rhombohedral Bi<sub>2</sub>S<sub>3</sub> (bismuth sulfide) (R-3m), -0.75% equibiaxial strain in (0001); PBEsol0; calculated direct band gap: 1.941 eV; vs experiment: Bi2S3 (Pnma): smallest direct gap 1.7 eV (electrodeposited film)
SnGeSe2 (Cm); rSCAN; calculated direct band gap: 0.337 eV
CaSrHf2O6 (P4/mmm); DFT-PBEsol; calculated direct band gap: 3.989 eV
zinc-blende silicon carbide, +3% equibiaxial strain in (001); B3LYP; calculated direct band gap: 6.287 eV; vs experiment: unstrained SiC (3C, F-43m): smallest direct gap 6.0 eV (298 K)
GaBP2 (P-4m2); DFT-r2SCAN; calculated direct band gap: 0.996 eV
SnGeSeTe, sheet; HSE06@PBE; calculated direct band gap: 1.212 eV
trigonal ordered Ga<sub>0.75</sub>Al<sub>0.25</sub>As (P3m1), uniaxially strained by +1.5% along [0001]; DFT (LDA); calculated direct band gap: 0.292 eV; vs experiment: Ga0.75Al0.25As (alloy, F-43m): band gap 1.81 eV (film, 300 K, direct, reflectivity)
trigonal ordered CdS<sub>0.75</sub>Se<sub>0.25</sub> (P3m1); DFT-PBEsol; calculated direct band gap: 0.691 eV
CuAu-ordered In<sub>0.5</sub>Ga<sub>0.5</sub>P (P-4m2); HSE06@PBE; calculated direct band gap: 1.745 eV; vs experiment: In0.5Ga0.5P (alloy, F-43m): band gap 1.9 eV (295 K)
tetragonal SnCdO<sub>2</sub> (P4mm); rVV10; calculated direct band gap: 1.192 eV
triclinic Al<sub>5</sub>InAs<sub>3</sub>P<sub>3</sub> (P1), uniaxially strained by +2.4% along [100]; PBE+D3(BJ); calculated direct band gap: 1.665 eV
ScTeCl, sheet; DFT-PBE; calculated direct band gap: 2.112 eV